RPBE predicts that the (130) surface of Nb4C2P (Cmcm) (slab: large) has an O adsorption energy (RPBE) of -1.936 eV. hybrid DFT (HSE06) predicts that TlCuHfSe3 (Cmcm) has a theoretical E<sub>g</sub>^dir of 1.28 eV and a theoretical fundamental gap including spin–orbit effects of 1.19 eV. DFT (r2SCAN) predicts that the (10-14) face of rhombohedral erbium indium telluride Er<sub>2</sub>InTe (R-3m, rhombohedral) has a γ<sub>surf</sub> of 0.68 J/m². r²SCAN+rVV10 gives hexagonal niobium monoselenide (P-6m2, hexagonal) a formation energy from the elements of -0.71 eV per atom. DFT (r2SCAN) predicts that the (11-21) face of hexagonal zirconium osmium silicide ZrOsSi (P-62m, hexagonal) has a γ<sub>surf</sub> of 2.13 J/m². r²SCAN+rVV10 gives trigonal PbAs<sub>2</sub>O<sub>6</sub> (P-31m, trigonal) a net spin moment of 0.00 μB per atom. r²SCAN+rVV10 gives the (103) face of tetragonal In<sub>4</sub>PbBi<sub>3</sub> intermetallic (I4/mcm, tetragonal) a γ<sub>surf</sub> of 0.50 J/m². HSE06+D3 gives SnSe (Pnma) a theoretical energy band gap of 0.82 eV. Experimentally, it has a band gap of 0.99 eV (orthorhombic (GeS-type, Pnma), single crystal, 20 K, x-polarised optical absorption). RPA, on RPBE's structures predicts that the (0001) face of rhombohedral IrPt intermetallic (R-3m, rhombohedral) (sites: 1) has an adsorption energy ΔE<sub>ads</sub> of H at the random-phase approximation (RPA) level of -0.24 eV, an adsorption energy ΔE<sub>ads</sub> of O at the random-phase approximation (RPA) level of 1.48 eV and a ΔΔE_ads(H − O) at the RPA level of -1.72 eV. DFT (r2SCAN) predicts that tetragonal SrAg<sub>4</sub>In<sub>8</sub> intermetallic (I4/mmm, tetragonal) has a shear modulus G of 17 GPa and a Young's modulus of elasticity of 48 GPa. DFT (r2SCAN) gives the (103) face of tetragonal V<sub>3</sub>Mn<sub>2</sub>Ru intermetallic (P4/mmm, tetragonal) a γ<sub>surf</sub> of 2.37 J/m². DFT (r2SCAN) gives a neutral Cu vacancy in CuHg2InSe4 (Pmn21) (Cu-rich) a formation energy E<sub>f</sub> of 0.69 eV. DFT (r2SCAN) gives the (111) face of monoclinic Rh<sub>5</sub>Pt<sub>2</sub> intermetallic (C2/m, monoclinic) a γ<sub>surf</sub> of 2.41 J/m². DFT (r2SCAN) predicts that La2Rh5B4 (Fmmm) has a net spin moment of 0.00 μB per atom. DFT (r2SCAN) predicts that the (100) face of orthorhombic Ag<sub>2</sub>GeTe<sub>2</sub>S (Cmc2<sub>1</sub>, orthorhombic) has a VBM depth below vacuum of 5.15 eV. r²SCAN+rVV10 gives the (110) face of orthorhombic CsHgSbSe<sub>3</sub> (Cmc2<sub>1</sub>, orthorhombic) a γ<sub>surf</sub> of 0.29 J/m². DFT (r2SCAN) predicts that Zr3TaSe8 (R-3m) has a cell volume per atom of 26.4 Å3/atom. DFT (r2SCAN) predicts that the neutral point defect V<sub>N</sub> in monoclinic zinc titanium nitride ZnTi<sub>5</sub>N<sub>6</sub> (C2/m, monoclinic) has a vacancy-induced change in total magnetic moment of 0.00 Bohr magnetons. DFT (r2SCAN) gives monoclinic bismuth tetratitanate (C2/c, monoclinic) a formation energy from the elements of -2.75 eV per atom. DFT (r2SCAN) predicts that hexagonal potassium cadmium telluride K<sub>6</sub>CdTe<sub>4</sub> (P6<sub>3</sub>mc, hexagonal) has a mass density of 3.19 g/cm3, a formation energy with respect to competing phases of -24 meV atom⁻¹ and an energy of cohesion of 2.56 eV per atom. DFT (r2SCAN) gives tetragonal Mn<sub>2</sub>Al intermetallic (I4/mmm, tetragonal) an elongation of the Wulff polyhedron of 1.07, a flatness of the crystal's equilibrium form of 1, a surface energy weighted by Wulff facet area fractions of 1.55 J/m², a formation energy of a 5 nm nanoparticle of -0.022 eV per atom and an equilibrium crystal shape (ECS) sphericity Ψ of 0.91. r²SCAN+U+rVV10 gives PdV2O6 (C2/c) a mass density of 4.13 g/cm3 and a formation energy with respect to competing phases of 40 meV atom⁻¹. G0W0 with spin-orbit coupling predicts that orthorhombic Sr<sub>16</sub>Nb<sub>7</sub>AsO<sub>24</sub>N<sub>8</sub> (Amm2, orthorhombic) has a theoretical energy band gap of 1.80 eV. r²SCAN+U+rVV10 predicts that alpha-bismuth telluride has a cell volume per atom of 35.1 Å3/atom. Measurements on Bi2Te3 (R-3m) find a volume of 33.95 Å³/atom (diffraction).